Within HSE06 hybrid DFT, the (11-20) surface of AuIn4Sb (space group No. 166) (t_film = 6.9 Å) is found to have a calculated band gap of 0.00 eV. Hf2Ti3Nb3C4 (space group No. 156) was studied in r2SCAN meta-GGA, where its density of states within about 0.4 eV of the Fermi level equals 0.632 states/eV per atom. Within HSE06 hybrid DFT, the neutral sulfur vacancy (site 1 of 3) in Hg2Zn2S3Se (space group No. 6) (32-atom supercell) is found to have a mean outward shift of the defect site's first shell of neighbours of -0.309 Å and a largest shift of a host atom of 0.722 Å. Within GGA-PBEsol, the (001) surface of AuAl (space group No. 129) (t_film = 10.5 Å) (remark: doubtful) is found to have a density of states within about 0.2 eV of the Fermi level of 0.292 states/eV per atom. Within DFT-LDA, a neutral Pb vacancy (next to 5 S) in Pb6S4SeTe (space group Cm) (36-atom cell, from the pure elements) (remark: doubtful: it includes the strain energy of another functional's geometry) is found to have a formation energy of 2.68 eV. The neutral indium vacancy (site 3 of 3) in In5AlAs6 (space group No. 2) (36-atom supercell) was studied in HSE06 hybrid DFT, where its density of states within about 0.4 eV of the Fermi level equals 0.365 states/eV per atom. Within GGA-PBEsol, CuRu2PtZn (space group No. 15) is found to have a longitudinal speed of sound in a polycrystal of 5.123 km/s, a transverse speed of sound in a polycrystal of 2.486 km/s and an elastic Debye temperature of 350.4 K. A tin atom occupying a silicon lattice site (site 2 of 4) in RuSi4P4 (space group No. 1) (sublattice concentration 1/16) was studied in DSH+SOC, where its calculated widest gap near the Fermi level equals 2.080 eV and its calculated gap between filled and empty levels equals 2.080 eV. Experimentally, undoped RuSi4P4 (P1) has a band gap of 1.9 eV (powder, diffuse reflectance). The (100) surface of TaAuAl (space group P4/nmm) (8.5 Å film) was studied in TASK, where its work function equals 3.66 eV. Sc2BiTe (space group No. 166) was studied in r2SCAN meta-GGA, where its calculated band gap equals 0.00 eV. Within r2SCANh, the neutral aluminum vacancy (site 2 of 2) in ordered Ga0.25Al0.75P (space group No. 38) (32-atom supercell) (remark: doubtful: the moment doesn't fit the electron count, so bands are partly filled on this k-mesh) is found to have a calculated widest gap near the Fermi level of 1.018 eV, a calculated gap between filled and empty levels of 0.000 eV, a net spin moment of the cell of 2 μB and a largest spin moment on one atom of 0.336 μB. Within GGA-PBEsol, a nitrogen atom occupying an oxygen lattice site in Ra2YOsO6 (space group No. 225) (sublattice concentration 1/18) (remark: not the ground state; doubtful: the moment doesn't fit the electron count, so bands are partly filled on this k-mesh) is found to have a density of states within about 0.4 eV of the Fermi level of 0.297 states/eV per atom, a spin polarisation near the Fermi level of 10.88 %, a net spin moment of the cell of 4.507 μB and a largest spin moment on one atom of 1.365 μB. PuOBr (space group No. 129) was studied in optPBE-vdW, where its net magnetic moment equals 1.67 μB per atom. Within v2-sregTM, a neutral Ge interstitial in SrCaCuGe2Si (space group Fmmm) (24-atom cell) is found to have a density of states within about 0.4 eV of the Fermi level of 0.277 states/eV per atom. Within MACE-MPA-0 (machine-learned potential), the (001) surface of HfZrSn (space group No. 62) (t_film = 13.6 Å) is found to have a surface energy of 1.57 J/m². A platinum atom occupying an iridium lattice site in BaIrSnGe (space group No. 129) (sublattice concentration 1/8) was studied in SOGGA, where its density of states within about 0.4 eV of the Fermi level equals 0.503 states/eV per atom.